Calculated properties

HSE06@PBE predicts that CdHg2Te3 (C2) (uniaxial strain ∥ [100]: +1.5%) has a calculated smallest direct gap of 1.357 eV.
PBE+D3(BJ) gives WPtS4 (P-6m2) ((0001) in-plane biaxial strain of -1%) a density of states within about 0.2 eV of the Fermi level of 0.551 states/eV per atom, an energy relative to the unstrained cell of 2.278 meV/atom and a mean in-plane stress, positive in tension of -1.805 GPa.
HSE06@PBE gives Ag2S (disilver sulfide) (Cmcm) ((001) in-plane biaxial strain of -1.6%) a calculated smallest direct gap of 2.232 eV. When unstrained Ag2S (P21/c) is measured, the band gap is 1.14 eV.
PW91 gives Hf2Ta3C5 (R-3m) (uniaxial strain ∥ [1-100]: +0.5%) a density of states within about 0.2 eV of the Fermi level of 0.255 states/eV per atom.
DFT-PBEsol gives HgZn3S2Se2 (Pmm2) a mean electron effective mass of 0.08 electron masses.
PBE+D3(BJ) gives ordered Ga0.5Al0.5P (P3m1) a volume of 20 Å³ per atom.
DFT (LDA) predicts that InTe (indium(II) telluride) (P63/mmc) has a volume of 34 Å³ per atom. Experiment gives InTe (Fm-3m) a volume of 29.22 Å³/atom (diffraction).
optB86b-vdW+U predicts that Sr2ZrNbO6 (P4/mmm) (at the lattice parameters of Sr2ZrVO6) has a density of states at the Fermi level of 0.228 states/eV per atom.
PBE+D4 gives Ga2NP (P3m1) a density of states within about 0.2 eV of the Fermi level of 0.080 states/eV per atom.
DFT-PBE predicts that rock-salt ZrN (Fm-3m) has a density of states within about 0.2 eV of the Fermi level of 0.330 states/eV per atom and a mean Fermi velocity of 10.24 10⁵ m/s.
DFT-r2SCAN gives ZnO (zinc monoxide) (P63mc) a calculated smallest direct gap of 1.161 eV. In the lab, ZnO (wurtzite, P63mc) shows a band gap of 3.2 eV.
MACE-MPA-0 (machine-learned potential) gives LiLaP2O7 (I-4m2) a lowest optical phonon at the zone centre (negative if imaginary) of 110.2 cm⁻¹.
DFT-PBEsol predicts that Zr3Si3N8 (R3) (remark: doubtful: it includes the strain energy of another functional's geometry) has a formation energy of -1.2 eV per atom.
DFT-PBEsol predicts that PdCo2 (I4/mcm) has a density of 9.459 g/cm³, a mean distance to the nearest neighbour of 2.256 Å, a lattice constant a of 5.619 Å, a lattice constant c of 4.988 Å and a mean distance from the Pd site to its 10 nearest neighbours of 2.514 Å.
DFT-r2SCAN gives H2MnFeO4 (Pmc21) (at 6 GPa) a lattice constant a of 3.007 Å, a lattice constant b of 4.451 Å, a lattice constant c of 9.661 Å, a density of 4.542 g/cm³, a mean distance to the nearest neighbour of 1.373 Å and a shortest distance from O to its first shell of neighbours of 0.997 Å.
DFT-PBE gives rhombohedral germanium(II) telluride a calculated band gap of 0.6 eV. In experiments on it, the optical gap is 0.5 eV.